Computed values

crystal  space group  case  method  remark  result  measured
Al$_{4}$B$_{3}$P$_{7}$  Cm, No. 8  -0.5% (001) biaxial strain  PET-OMAD-S+D3(BJ) (machine-learned potential)  -  energy relative to the unstrained structure 0.531 meV per atom; mean biaxial stress (tension positive) -1.104 GPa  -
AlYSc$_{4}$N$_{6}$  C2, No. 5  -  GGA-PBE  -  density 4.520 g/cm^3; mean NN distance 2.209 Å; length of lattice vector a 5.550 Å; unit-cell edge length b 9.613 Å; cell length c 5.546 Å; conventional unit-cell parameter β 109.5 deg  -
CdZnTe2  P3m1  +0.5% biaxial strain in the (0001) plane  bond-order (force field)  -  cell volume per atom 30.9 Å³/atom  -
GaZnNi$_{8}$La$_{2}$  P$\bar{6}$m2, No. 187  -  GGA-PBE  -  D(E) averaged from about 0.4 eV below to about 0.4 eV above E$_{F}$ 0.727 states/eV per atom  -
SnCdF$_{4}$  R$\bar{3}$m, No. 166  -  HSE06@PBE  -  calculated VBM–CBM gap 3.30 eV  -
NiFe$_{7}$  P$\bar{6}$m2, No. 187  uniaxially strained by -1% along [0001]  PET-OMat-S (machine-learned potential)  -  energy relative to the unstrained structure 1.184 meV per atom; uniaxial tensile stress (negative in compression) -3.640 GPa  -
Cs2Pb2Cl3I3  Pmm2  at 1.5 GPa  HSE06@PBE  -  calculated direct gap E$_{g}$,dir 2.254 eV  -
TiO2(B)  C2/m  +2.4% uniaxial strain along [010]  GGA-PBE  -  cell volume per atom 12.3 Å³/atom  unstrained TiO2 (P42/mnm): volume 10.38 Å³/atom (diffraction)
2H-InCuO$_{2}$  P6$_{3}$/mmc, No. 194  -3% biaxial strain in (0001), no Poisson relaxation  HSEsol  -  calculated VBM–CBM gap 1.90 eV  -
CuCaO$_{2}$  P4/mmm, No. 123  -  GGA-PBE  -  density of states at the Fermi level 0.176 states/eV per atom; mean Fermi velocity ⟨v$_{F}$⟩ 6.711 10⁵ m/s  -
WTiO$_{4}$  I$\bar{4}$m2, No. 119  -  GGA-PBEsol  -  D(E) averaged from about 0.2 eV below to about 0.2 eV above E$_{F}$ 0.307 states/eV per atom; modulus of rigidity (Hill average) 112.7 GPa; VRH Young's modulus 283.9 GPa; c$_{11}$ 664.1 GPa; c$_{12}$ 105.5 GPa; c$_{13}$ 46.10 GPa  -
rock-salt TiN  Fm-3m  -1% biaxial strain in the (001) plane  PET-MAD-S 1.6 (machine-learned potential)  -  minimum optical phonon frequency ω$_{min}$ at the Γ point (imaginary modes negative) 529.5 cm^-1  -
AuNaC$_{2}$N$_{2}$  R$\bar{3}$, No. 148  pressurized to 7.5 GPa  SevenNet-l3i5 (machine-learned potential)  -  cell volume per atom 14.5 Å³/atom  -
HfVO4  Pmc21  +0.5% uniaxial strain along [001]  GGA-PBE  -  net spin moment 0.17 μ_B/atom  -
Sn  Fm-3m  -1.2% uniaxial strain along [111]  GGA-PBEsol  doubtful: the k-mesh, or the interpolation on it, may be too coarse  length of lattice vector a 4.743 Å; density 7.391 g/cm^3; mean NN distance 3.332 Å; minimum first-shell coordination distance d$_{min}$ of Sn 3.332 Å; d$_{max}$ from Sn to its first coordination shell 3.375 Å; average lateral strain 0.729 %  unstrained Sn (β (white), I41/amd): density 7.31 g/cm³ (293 K)
Cd$_{8}$Ag$_{3}$Gd$_{2}$  I$\bar{4}$2m, No. 121  -  PBE+U  -  cell volume per atom 23.3 Å³/atom  -
Ni$_{9}$PtFePd  P4mm, No. 99  -  GGA-PBEsol  doubtful: it includes the strain energy of another functional's geometry  heat of formation -0.03 eV/atom  -
Cr$_{3}$VC$_{4}$  Pmmm, No. 47  -  GGA-PBE  -  D(E) averaged from about 0.2 eV below to about 0.2 eV above E$_{F}$ 0.926 states/eV per atom; degree of spin polarisation around E$_{F}$ 38.36 %; highest spin magnetic moment among all atomic sites 1.036 μB  -
AlRh$_{4}$Zr$_{2}$Sb  R$\bar{3}$m, No. 166  -  r²SCAN  -  heat of formation -0.90 eV/atom  -
MoP  P63/mmc  started as wurtzite  WC  -  D(E) averaged from about 0.2 eV below to about 0.2 eV above E$_{F}$ 0.955 states/eV per atom; mean Fermi velocity ⟨v$_{F}$⟩ 3.966 10⁵ m/s  -
Ge$_{2}$Si  P3m1, No. 156  -  r²SCAN  -  cell volume per atom 21.8 Å³/atom  -
Ga2AlSbAs2  I-4m2  -  TPSS  -  reciprocal of the direction-averaged inverse hole effective mass 0.084 m0  -
L12 InPt$_{3}$  Pm$\bar{3}$m, No. 221  -  DFT-LDA  -  cell volume per atom 15.5 Å³/atom  volume 15.86 Å³/atom (diffraction)
GaAuTe$_{2}$  P$\bar{3}$m1, No. 164  -  r²SCAN  -  density 8.702 g/cm^3; mean NN distance 2.913 Å; length of lattice vector a 4.054 Å; cell length c 6.995 Å; ⟨d$_{NN}$⟩ (Ga site, 6-fold coordination) 2.940 Å  -